Simulation summary

Crystal & Space group & Case & Theory & Remark & Computed energy gap [eV] & measured \\
\hline
Nb8CN7 & C2/m, no. 12 & -1% axial strain in the [100] direction & GGA-PBEsol & - & 0.00 & - \\
ordered Hf0.5Ti0.5S0.5Se1.5 & P3m1, no. 156 & +1.5% axial strain in the [11-20] direction & LAK & doubtful: so small a gap may close between the k-points & 0.03 & - \\
SnSi3Ge4 & I-42m & +2.4% shear strain between [001] and [110] & HSE06@PBE & - & 0.87 & - \\
HfO2 & Pca21, no. 29 & - & HSE & - & 6.01 & HfO2 (phase not stated): band gap 5.6 eV \\
Al3B5N8 & Pmm2 & - & rev-vdW-DF2 & - & 2.74 & - \\
BiCuSeO & P4/nmm, no. 129 & (110) plane strained biaxially by -3%, remaining dimensions unchanged & HSE & - & 1.40 & unstrained BiCuSeO (tetragonal ZrCuSiAs type, P4/nmm): band gap 0.8 eV (powder, 300 K, UV-Vis diffuse reflectance) \\
TiV2NbO8 & Cmm2, no. 35 & sheared by +2.25% between the [001] and [100] axes & GGA-PBEsol & - & 0.00 & - \\
La2YAl3O9 & P4/mmm, no. 123 & +0.75% (001) biaxial strain & r²SCAN & - & 3.62 & - \\
GeSi2 & P-3m1, no. 164 & - & GGA-PBEsol & - & 0.29 & - \\
ordered Sn0.5Ge0.5O & P4/nmm, no. 129 & (001) plane strained biaxially by +1.5%, remaining dimensions unchanged & HSE06@PBE & - & 1.77 & - \\
GeSn2N4 & Pm, no. 6 & external pressure of 2 GPa & GGA-PBE & - & 0.72 & - \\
ordered Hf0.4Zr0.2Ti0.4N & R-3m, no. 166 & -1.5% axial strain in the [0001] direction & GGA-PBE & - & 0.00 & - \\
Sr2PdHgO4 & P4/mmm, no. 123 & - & LDA & - & 0.00 & - \\
LaYHf2O7 & Imma & -0.5% biaxial strain in the (100) plane & PBE0@PBE & - & 6.24 & - \\
NaCl-type LiBr & - & external pressure of 10 GPa & LDA & - & 5.45 & LiBr (Fm-3m) at ambient pressure: band gap 7.9 eV \\
YPt3 & Pm-3m & on the lattice of ScPt3 & LDA & - & 0.00 & - \\